rVV10 predicts that TaMo₂S₅Se (space group #156) (remark: without LO-TO splitting) has a maximum zone-center phonon frequency (no LO-TO splitting) of 428 cm-1.
rVV10 gives SnTe₂ (space group #194) (remark: doubtful) a lowest zone-centre optic mode frequency (negative when imaginary) of -41.51 cm-1.
DFT-r2SCAN gives SiSn (space group #166) (remark: without LO-TO splitting) a maximum zone-center phonon frequency (no LO-TO splitting) of 379 cm-1.
DFT-r2SCAN gives PbZn₃S₄ (space group #215) a heat of formation of -0.74 eV/atom.
DFT-HSE06 predicts that ScInAlN₃ (space group #156) (+2% biaxial strain in the (0001) plane, other dimensions held) has a theoretical min. direct gap of 3.415 eV, an energy difference ΔE with respect to the unstrained lattice of 14.00 meV atom⁻¹ and a mean in-plane stress (negative in compression) of 10.44 GPa.
When SnNb2O6 (C2/c) is measured, a = 17.12 Å (film, 20 nm, X-ray diffraction, on the paper's own axes). DFT-r2SCAN predicts that foordite SnNb₂O₆ (-3.6% uniaxial strain along [100]) has a cell length a of 16.55 Å, a cell length b of 4.957 Å, a lattice constant c of 5.616 Å, a density of 5.774 g/cc, a mean nearest-neighbour distance of 1.904 Å and a minimum first-shell coordination distance d_min of O of 1.831 Å.
DFT-r2SCAN gives cubic Ni₄N (-1.2% biaxial strain in the (001) plane) a density of 8.344 g/cc, a mean nearest-neighbour distance of 1.982 Å, a minimum first-shell coordination distance d_min of Ni of 1.823 Å, a distance from Ni to its farthest first-shell neighbor of 2.606 Å and a strain component in the direction normal to (001) of 0.868 %.
DFT-HSE06 gives HfWTiN₃ (space group #164) a DOS near EF (about ±0.4 eV) of 0.362 states/eV per atom.
DFT (LDA) gives Mg2SeTe (space group P3m1) (-0.5% biaxial strain in the (0001) plane) a volume per atom of 28.5 A^3/atom.
PET-OMAD-S (machine-learned potential) gives MgZn₃STe₃ (space group #25) a Debye temperature (elastic) of 223.9 K.
PET-OMAD-S (machine-learned potential) gives CuAu-ordered GaAlN₂ (at 12 GPa) a κl,avg (300 K) of 180.0 W/(m·K), an in-plane (⊥ c) lattice thermal conductivity at room temperature of 198.5 W/(m·K), a lattice contribution to the c-axis thermal conductivity at room temperature of 143.0 W/(m·K) and an average lattice thermal conductivity of the isotopically pure crystal at room temperature of 199.7 W/(m·K).
MACE-MPA-0 (machine-learned potential) gives Zn₂SbTe (space group #38) (remark: without LO-TO splitting) a maximum zone-center phonon frequency (no LO-TO splitting) of 150 cm-1.
r²SCANh+SOC predicts that Al₂Te₅ (space group #36) (-1% biaxial strain in the (001) plane) has a theoretical Eg of 1.59 eV.
PET-MAD-S 1.6 (machine-learned potential) predicts that Pd₅InAs (space group #123) has a volume per atom of 16.1 A^3/atom.
vdW-DF2 gives Sc2BiS4 (space group C2/m) a theoretical Eg of 0.00 eV.
DFT (LDA) gives CsRbHgF6 (space group P3m1) (remark: doubtful: the average over energy may be far from the value at the Fermi level itself, and can even change the other way) a DOS near EF (about ±0.2 eV) of 1.058 states/eV per atom.
PET-OMat-S (machine-learned potential) predicts that TaNi₄Ga (space group #216) has a volume per atom of 12.4 A^3/atom.
DFT (LDA) predicts that ZrMoN₂ (space group #187) has a volume per atom of 10.5 A^3/atom.
DFT-PBEsol predicts that RbLiMgSe₂ (space group #119) (remark: without LO-TO splitting) has a maximum zone-center phonon frequency (no LO-TO splitting) of 371 cm-1.
DFT (LDA) predicts that NiAl2 (space group P-3m1) has a DOS near EF (about ±0.2 eV) of 0.398 states/eV per atom and a mean carrier speed at the Fermi energy of 6.335 10⁵ m/s.
DFT-PBEsol predicts that Ge₅SSeTe₃ (space group #8) has a lowest zone-centre optic mode frequency (negative when imaginary) of 43.22 cm-1.
DFT-r2SCAN predicts that Hf₂InC MAX phase has a heat of formation of -0.85 eV/atom.
DFT (LDA) predicts that Pb₃SnS₄ (space group #166) (at 4 GPa) has a volume per atom of 22.8 A^3/atom.
MS-B86bl gives SnSi₇ (space group #156) a volume per atom of 21.9 A^3/atom.
DFT-PBEsol predicts that MnNiGa (space group #194) has a total magnetic moment per atom of 1.05 μB per atom.
DFT (LDA) predicts that In₂GaBAs₄ (space group #25) has a volume per atom of 22.0 A^3/atom.
r²SCAN+SOC predicts that VZn₂Ga (space group #12) has a DOS near EF (about ±0.4 eV) of 0.324 states/eV per atom.
vdW-DF2 gives ZnAl₂SnO₆ (space group #164) (+2.4% biaxial strain in the (0001) plane, other dimensions held) an energy difference ΔE with respect to the unstrained lattice of 14.08 meV atom⁻¹ and a mean in-plane stress (negative in compression) of 7.597 GPa.
PBEsol+DMFT gives MoAlB₄ (space group #71) a max. long-lived d moment (PM state) of 0.113 μ_B, a largest instantaneous d-shell moment m_inst of 1.692 μ_B and a mass enhancement factor of 1.087.
rev-vdW-DF2 predicts that AgBrCl (space group #11) has a DOS near EF (about ±0.2 eV) of 0.715 states/eV per atom.
PBEsol+DMFT gives Ru₂CuAl₃ (space group #65) a max. long-lived d moment (PM state) of 0.054 μ_B, a largest instantaneous d-shell moment m_inst of 1.352 μ_B and a mass enhancement factor of 1.077.
DFT-HSE06 predicts that NbTiVSi6 (space group Fmm2) has a DOS near EF (about ±0.2 eV) of 0.340 states/eV per atom.